Crystal & Symmetry & System & Functional & Result & lab value \\
\hline
FeKS₂(111) surface & C2/c, monoclinic & - & r²SCAN & work function φ 4.34 eV & - \\
Sc4Zr3NbN8 & I4/mmm & - & r²SCAN & enthalpy of formation -2.01 eV/atom & - \\
HfFeSb & F-43m & - & r²SCAN & mean atomic volume 19.1 Å3/atom & - \\
Ni₂SrKH₆ & Fm3̄m, cubic & - & r²SCAN & width of the transparency window above the lowest plasmon 0.00 eV; hyperbolic window width ΔE 0.00 eV; chroma C* 28; lightness L* 78; a* value -10; CIE b* 27 & - \\
CoCu3Be4 & Im-3m & - & r²SCAN & net magnetization 0.17 μB/atom & - \\
SiC & Pnnm, orthorhombic & - & DD-r²SCANH & DD-r²SCANH Eg(min. direct) − Eg(fundamental) 0.54 eV & - \\
Zn₄Cd₃HgMg₄As₈ & C2/c, monoclinic & - & r²SCAN & net magnetization 0.00 μB/atom & - \\
PbMgSc4S8 & F-43m & start: r²SCAN, carriers: holes & G0W0 from r²SCAN & minimum directional hole effective mass (G₀W₀) 0.69 m_e; hole mass mh at the G_0W_0 level (max. over directions) 0.69 m_e; assured valence-band density of states effective mass in the G0W0 approximation 1.93 m_e; hole complexity factor (G0W0) 4.7; assured hole complexity factor (G0W0) 4.7 & - \\
BaSbO₃ & Fm3̄m, cubic & - & G0W0 from r²SCAN & minimum vertical gap from one-shot GW before the excitonic correction 3.03 eV & - \\
SbTe₅ & R3̄m, rhombohedral & - & rev-vdW-DF2 & mean atomic volume 32.0 Å3/atom & - \\
Si₃C₂ & I4₁/amd, tetragonal & - & r²SCAN+rVV10 & ρ 3.06 g cm⁻³; E_hull (compound itself excluded from the hull) 266 meV/atom; cohesive energy 5.97 eV/atom; Fermi-level density of states 0.16 per eV per atom & - \\
ZnNa₂SiO₄ & C222₁, orthorhombic & - & r²SCAN & net magnetization 0.00 μB/atom & - \\
GaYSe₃ & R3m, rhombohedral & - & r²SCAN+rVV10 & enthalpy of formation -1.38 eV/atom & - \\
WSb₂O₆ & Pc, monoclinic & - & HSE06 & calculated energy band gap 2.85 eV & WSb2O6 (P-1): band gap 2.38 eV (nanostructure, UV-vis absorption edge of a suspension) \\
MgSiN₂ & Pna2₁, orthorhombic & - & r²SCAN & ρ 3.13 g cm⁻³; E_hull (compound itself excluded from the hull) 18 meV/atom; cohesive energy 5.34 eV/atom & - \\
Bi2S3 & R-3m & - & r²SCAN+rVV10 & enthalpy of formation -0.42 eV/atom & Bi2S3 (Pnma): formation enthalpy -143.2 kJ/mol \\